DFT results

Within r2SCAN+SOC, hafnium carbide (Hf5C) (R-3m) (remark: doubtful: it includes the strain energy of another functional's geometry) is found to have an E_f of -0.34 eV per atom.
Within DFT-r2SCAN, Be3Zn3S2Se4 (Cm) is found to have a hole conductivity effective mass (directional harmonic mean) of 0.501 m0.
Within DFT-r2SCAN, intermetallic MoCu2Al (P2/m) is found to have a theoretical density of 7.650 g/cm^3, an average nearest-neighbor distance ⟨dNN⟩ of 2.566 Å, a lattice parameter a of 4.746 Å, a unit cell dimension b of 2.566 Å, a lattice constant c of 4.783 Å and a conventional unit cell angle β of 111.3 °.
copper cadmium indium selenide (Cu2CdIn2Se5) (Cm) was studied in DFT-r2SCAN (remark: without LO-TO splitting), where its highest Γ-point phonon frequency equals 225 1/cm.
Sr2AuO2Cl (R-3m) was studied in vdW-DF2, where its E_f equals -2.48 eV per atom.
Within DFT-r2SCAN, Zn5S4Te (I-4) is found to have an E_f of -0.88 eV per atom.
tin silicide (Sn3Si7) (I-4m2) (-1.5% biaxial strain in the (001) plane, other dimensions held) was studied in MS1, where its computed energy gap equals 0.00 eV.
Within DFT-HSE06, Sn4CO (P2/m) is found to have an atomic volume of 19.8 Å3/atom.
Within DFT-HSE06, In3AlSbAs3 (Amm2) is found to have a conduction-band effective mass of 0.04 m0.
Within optB88-vdW, intermetallic NbCoMo4 (Cmm2) (on the lattice of NbWMo4) is found to have a total magnetic moment per atom of 0.19 μB per atom.
Within DFT-PBEsol, Ag2GaBSSe3 (P1) (+1% biaxial strain in the (001) plane) (remark: without LO-TO splitting) is found to have a highest Γ-point phonon frequency of 600 1/cm.
intermetallic Lu2CuAl3 (Cm) was studied in DFT-HSE06, where its Debye temperature (elastic) equals 341.4 K.
Within HSE03, RbMg4Bi3 (P4/mmm) is found to have a computed smallest direct gap of 0.954 eV.
intermetallic HfZrAl (P63/mmc) was studied in DFT-r2SCAN, where its mean density of states in a window of roughly ±0.2 eV centred on EF equals 0.838 states/eV per atom, its isotropically averaged Drude plasma energy equals 4.011 eV, its bare in-plane plasma frequency ωp,ab equals 3.521 eV, its free-carrier plasma energy in the c direction equals 4.844 eV, its orientation-averaged ρλ product equals 12.00 10⁻¹⁶ Ω m² and its in-plane ρ0 × λ (⊥ c) equals 14.76 10⁻¹⁶ Ω m².
When unstrained Zn2PN3 (Cmc21) is measured, the band gap is 4.2 eV (powder, N K-edge X-ray emission and absorption spectroscopy). wurtzite-derived Zn2PN3 (+2% biaxial strain in the (010) plane, other dimensions held) was studied in B1WC, where its computed energy gap equals 3.72 eV.
scandium silver sulfide (ScAgS2) (P-421m) (on the lattice of ScAgSe2) was studied in DFT (LDA), where its computed smallest direct gap equals 0.912 eV.
Within DFT-PBEsol, NaCaLaF6 (P3) (-3% biaxial strain in the (0001) plane) is found to have a lowest optical phonon frequency at Γ (imaginary shown as negative) of 100.5 1/cm, a mean electronic dielectric constant ε∞ of 2.537, a long-wavelength refractive index n∞ averaged over polarisation directions of 1.593 and a refractive index difference ne − no of 0.027.
Within SevenNet-l3i5 (machine-learned potential), intermetallic MoPt2Co (P4/mmm) is found to have a lowest optical phonon frequency at Γ (imaginary shown as negative) of 85.15 1/cm.
Within PET-OMat-S+D3(BJ) (machine-learned potential), Ca4Au4AsP3 (Imm2) is found to have a bulk modulus of 77 GPa.
In the lab, Cu2HgI4 (I-42m) shows a band gap of 1.96 eV (film, optical measurement). beta-Cu2HgI4 (I-42m) (+3% uniaxial strain along [001], other dimensions held) was studied in DFT-HSE06, where its computed energy gap equals 1.91 eV.
InAlPSb (Pmm2) was studied in DFT-PBEsol (remark: without LO-TO splitting), where its highest Γ-point phonon frequency equals 377 1/cm.
ScSI (R-3m) (on the lattice of YSI) was studied in r2SCAN+D3(BJ), where its average nearest-neighbor distance ⟨dNN⟩ equals 2.771 Å and its ⟨dNN⟩ (Sc site, 4-fold coordination) equals 2.618 Å.
AcScTeO6 (P312) (-2% uniaxial strain along [0001]) was studied in r2SCANh, where its computed energy gap equals 4.62 eV.
Within HSE12, titanium oxide (Ti6O) (P-31m) is found to have a mean density of states in a window of roughly ±0.2 eV centred on EF of 0.400 states/eV per atom.
Within WC, Ba4N2HI (R-3m) (+1.5% uniaxial strain along [0001]) is found to have a computed energy gap of 1.13 eV.
La2MgZnN (P4/mmm) was studied in DFT-PBEsol, where its Debye temperature (elastic) equals 321.7 K.
NaAsSe2 (R-3m) was studied in vdW-DF-cx (remark: doubtful), where its hole conductivity effective mass (directional harmonic mean) equals 0.642 m0.
Within DFT-PBEsol, NiAu2CuSn2 (Immm) (+2.25% uniaxial strain along [001]) is found to have a mean density of states in a window of roughly ±0.2 eV centred on EF of 0.425 states/eV per atom, an E_strain of 3.289 meV atom⁻¹ and a uniaxial stress (+ tensile, − compressive) of 2.760 GPa.
Al3P2Sb (I-4m2) was studied in DFT-HSE06, where its computed energy gap equals 1.63 eV.
Ag5Sn (C2) was studied in DFT-r2SCAN, where its d_min(Sn–first shell) equals 2.940 Å and its distance from tin to the furthest atom in its first coordination sphere equals 2.969 Å.
Within vdW-DF2, layered perovskite Rb2MgF4 is found to have a computed energy gap of 5.95 eV.
Within rMS-RPBEl, silver thallium telluride (AgTlTe) (P4/nmm) is found to have a hole conductivity effective mass (directional harmonic mean) of 0.420 m0.